Ac4Si2PO8Cl [P21/m, monoclinic] | r2SCAN+rVV10 | average volume per atom 17 Å3/atom
NbMnCo2 [Imm2] | r2SCAN | average volume per atom 13 Å3/atom
RbFrS [R-3m, rhombohedral] | rev-vdW-DF2 | average volume per atom 43 Å3/atom
Mg4AlTi7O16 [P-1] | r2SCAN+U | average volume per atom 11 Å3/atom
Ta3Ti13N16 [Pm-3m, cubic] | r2SCAN | average volume per atom 10 Å3/atom
HgCaC4 [P6/mmm, hexagonal] | r2SCAN+rVV10 | average volume per atom 14 Å3/atom
KBi2 [Cmcm] | r2SCAN+rVV10 | average volume per atom 38 Å3/atom
Sc4GeSe3 [Pnnm, orthorhombic] | r2SCAN | average volume per atom 21 Å3/atom
Ti4InCu12Li3Te16 [I-43m, cubic] | r2SCAN | average volume per atom 26 Å3/atom
PrRu2B2 [Fddd] | r2SCAN | average volume per atom 15 Å3/atom
Si17O6N14 [P21, monoclinic] | r2SCAN | average volume per atom 13 Å3/atom
Ag14Ba14Sb13N [P3, trigonal] | HSEsol | average volume per atom 30 Å3/atom
Hg4Hf6C5 [C2/m, monoclinic] | r2SCAN | average volume per atom 16 Å3/atom
CuRh12NiMg8As12 [Pm-3m, cubic] | r2SCAN | average volume per atom 16 Å3/atom
ZnCaN [P4/nmm, tetragonal] | r2SCAN | average volume per atom 16 Å3/atom
Ca3SiO [Pnma, orthorhombic] | r2SCAN+rVV10 | average volume per atom 21 Å3/atom [experiment: volume 20.98 Å³/atom (diffraction)]
Cu7PbCa8F32 [Cmmm, orthorhombic] | PBEsol | average volume per atom 13 Å3/atom
Cu3Ga2IrO6 [C2/m] | r2SCAN | average volume per atom 11 Å3/atom
GaCsS2-mC64 | r2SCAN | average volume per atom 29 Å3/atom
Cu2PdPtO4 [Pnnm] | r2SCAN | average volume per atom 12 Å3/atom
Zn15PbSr8O24 [Pmm2, orthorhombic] | HSE06 | average volume per atom 13 Å3/atom
Ca2NBr [R-3m, rhombohedral] | r2SCAN | average volume per atom 20 Å3/atom
MgTi6N8 [Fm-3m] | r2SCAN | average volume per atom 10 Å3/atom
YB3O6 [C2/c, monoclinic] | r2SCAN+rVV10 | average volume per atom 9 Å3/atom
HgMgSeS [R3m, rhombohedral] | r2SCAN+rVV10 | average volume per atom 26 Å3/atom
Ge6Si6PS26 [P1, triclinic] | r2SCANh | average volume per atom 23 Å3/atom
Pt2Zr [Pnma, orthorhombic] | r2SCAN | average volume per atom 17 Å3/atom
Ti5Si4 [P41212, tetragonal] | r2SCAN | average volume per atom 15 Å3/atom
27H-SiC | r2SCAN | average volume per atom 10 Å3/atom [experiment: SiC (R3m): volume 10.33 Å³/atom (diffraction)]
AlGaCu2O4 [Pc, monoclinic] | HSE06 | average volume per atom 12 Å3/atom
CdCu4Sc [F-43m, cubic] | r2SCAN | average volume per atom 14 Å3/atom
Ca2Sr3As3 [P63/mcm, hexagonal] | r2SCANh | average volume per atom 29 Å3/atom